| formula | symmetry | method | remark | highest Γ-point phonon frequency [cm⁻¹] | measured |
|---|---|---|---|---|---|
| magnesium aluminum oxide spinel | Fd-3m | HSE | without LO-TO splitting | 774 | highest zone-centre phonon = 768 cm⁻¹ (cubic spinel, single crystal, confocal Raman) |
| Bi2Mo2O9 | P21/c | GGA-PBEsol | without LO-TO splitting | 903 | - |
| spinel LiTi2O4 | Fd-3m | revPBE | without LO-TO splitting | 608 | LiTi2O4 (Fd-3m): highest zone-centre phonon = 625 cm⁻¹ (at 294 K, by Raman scattering, on a single-crystalline film) |
| AlB2-type magnesium diboride | - | revPBE | without LO-TO splitting | 679 | - |
| zinc-blende indium(III) antimonide | F-43m | BLYP | without LO-TO splitting | 152 | highest zone-centre phonon = 179.6 cm⁻¹ (zincblende, 300 K, polarized micro-Raman) |
| AlTa4C3 | P6_3/mmc | r²SCANh | without LO-TO splitting | 722 | highest zone-centre phonon = 685 cm⁻¹ (α, highest Raman-active mode, E1g, Raman spectroscopy) |
| orthorhombic tungsten telluride | - | HSE06+D3 | without LO-TO splitting | 254 | - |
| CrBr3 | R-3 | LDA | without LO-TO splitting | 305 | highest zone-centre phonon = 278 cm⁻¹ (rhombohedral BiI3 type, single crystal, Raman spectroscopy) |
| CsCl-type thallous bromide | - | BEEF-vdW | without LO-TO splitting | 24 | zone-centre TO phonon = 5.6 meV (CsCl type, 4 K) |
| silver tungsten oxide | Pnn2 | r²SCAN+D4 | without LO-TO splitting | 892 | Ag2WO4 (Fd-3m): highest zone-centre phonon = 912 cm⁻¹ (powder, micro-Raman) |
| TlCl | Pm-3m | vdW-DF-cx | without LO-TO splitting | 62 | zone-centre TO phonon = 63.7 cm⁻¹ (table mostly at 300 K) |
| wurtzite zinc(II) oxide | P6_3mc | LDA | without LO-TO splitting | 554 | highest zone-centre phonon = 552 cm⁻¹ (the silent B1 mode, at 10 K, by inelastic neutron scattering, on a single crystal) |
| MgFe2O4 | Imma | optB88-vdW | without LO-TO splitting | 617 | - |
| chalcopyrite CuGaS2 | I-42d | PBE0 | without LO-TO splitting | 367 | highest zone-centre phonon = 372 cm⁻¹ (chalcopyrite, Raman spectroscopy) |
| magnesia | Fm-3m | HSEsol | without LO-TO splitting | 409 | highest zone-centre phonon = 396 cm⁻¹ (rocksalt, single crystal, 300 K, infrared spectroscopic ellipsometry) |
| perovskite YTiO3 | Pnma | r²SCAN+rVV10 | without LO-TO splitting | 616 | highest zone-centre phonon = 650 cm⁻¹ (single crystal, 80 K, polarized Raman scattering) |